crystal	space group	case	theory	remark	result	measured
Li3Tl	Fm-3m, #225	3 GPa	HSEsol	-	computed band gap 0.00 eV	-
NiAsSe	Pmn21	-	HSE	-	transverse speed of sound in a polycrystal 2.643 km/s; elastic Debye temperature 342.9 K	-
Ca3O9Sc4	R3, #146	in the Sr3Sc4O9 lattice	r²SCAN	-	static dielectric constant 23.1	-
MgO4Zn3	Cmmm, #65	uniaxial [100] strain of -0.8%	PET-MAD-S 1.6 (machine-learned potential)	-	volume 9.6 Å³/atom	-
Cd2Zn4SOTe4	C2	-	r²SCAN	-	volume 25.4 Å³/atom	-
BaMnOS	P21/m, #11	in the BaCoSO lattice	GGA-PBEsol	-	magnetic moment 0.00 μB/atom	-
AlBN2	P-4m2	at 2.5 GPa	LAK	-	computed band gap 3.61 eV	-
As3Ga2In3P2	C2, #5	-	PET-MAD-S 1.6 (machine-learned potential)	-	shear modulus (Hill average) 33.21 GPa; Young's modulus (Hill average) 84.53 GPa; Poisson's ratio (Hill average) 0.273; Vickers hardness (empirical estimate) 5.015 GPa; longitudinal speed of sound in a polycrystal 4.556 km/s; transverse speed of sound in a polycrystal 2.547 km/s	-
2H-gallium phosphide	-	-	HSEsol	-	computed band gap 2.09 eV	GaP (P63mc): band gap 2.19 eV (nanostructure, film, 10 K, photoluminescence excitation)
RuZr5	Cmmm, #65	-	HSE	-	computed band gap 0.00 eV	-
AuMgSi2Sr	F222, #22	-	HSE12+SOC	-	computed band gap 0.00 eV	-
AlCo10Ti	Imm2, #44	-	GAM	doubtful	formation energy -0.04 eV/atom	-